| compound | space group | system | functional | remark | result | observed |
|---|---|---|---|---|---|---|
| Heusler V$_{3}$Al | - | - | r2SCAN meta-GGA | - | formation enthalpy -0.15 eV atom⁻¹ | - |
| Ti$_{3}$NSe | Cmcm | - | DFT (PBEsol) | - | lowest Γ-point phonon frequency excluding acoustic modes (imaginary reported as negative) 118.0 cm⁻¹ | - |
| rock-salt AgBr | Fm-3m | neutral Br vacancy, 32-atom cell, Br-rich | AM05 | doubtful: the cell isn't fully relaxed | energy of formation 1.23 eV | - |
| GeBiTe$_{3}$ | P-1 | Si$_{\mathrm{Ge}}$, substitution level 1/6 | r2SCAN meta-GGA | - | substitutional energy 0.36 eV | - |
| Ti$_{6}$IrGe$_{2}$ | P-62m | V$_{\mathrm{Ge}}^{0}$, calculated in a cell of 27 atoms | DFT (PBEsol) | - | electronic density of states near the Fermi level (within about 0.4 eV) 1.169 states/eV per atom | - |
| lutetium pyrosilicate (Lu$_{2}$Si$_{2}$O$_{7}$) | P2$_{1}$/c | - | DD-r²SCANH | - | calculated largest E$_{g}$ near the Fermi energy 8.387 eV; calculated E$_{gap}$ (HOMO-LUMO) 8.387 eV | Lu2Si2O7 (C2/m): optical gap = 7.15 eV (10 K, exciton peak in synchrotron VUV luminescence excitation) |
| Hf$_{2}$TiVN$_{4}$ | R-3m | - | DFT (PBEsol) | - | a-axis lattice constant 3.088 Å; cell length c 29.62 Å | - |
| Y$_{2}$Sc$_{3}$InN$_{6}$ | Pmm2 | V$_{\mathrm{Y}}^{0}$ (site 1 of 2), calculated in a cell of 24 atoms | vdW-DF | - | net spin magnetisation per cell 1.062 Bohr magnetons; largest local magnetic moment (spin contribution) 0.224 Bohr magnetons | - |
| YSc$_{4}$GaN$_{6}$ | P2/m | O$_{\mathrm{N}}$ (site 4 of 4), substitution level 1/12 | AM05 | doubtful: it includes the strain energy of another functional's geometry | substitutional energy -2.59 eV | - |
| SrNiF$_{6}$ | R-3m | - | HISS | - | calculated energy gap 4.95 eV | - |
| HfTiMo$_{2}$N$_{2}$ | Imma | - | DFT (PBEsol) | - | longitudinal sound velocity v$_{l}$ (polycrystalline) 6.806 km s⁻¹; polycrystalline shear wave velocity 3.837 km s⁻¹; elastic Debye temperature θ$_{D}$ 550.5 K | - |
| NaBa$_{3}$Ru$_{2}$O$_{9}$ | P-3m1 | Na$_{\mathrm{Ba}}^{0}$ (site 1 of 2), 30-atom supercell, referenced to the pure elements | PET-OMat-S (machine-learned potential) | - | energy of formation 3.78 eV | - |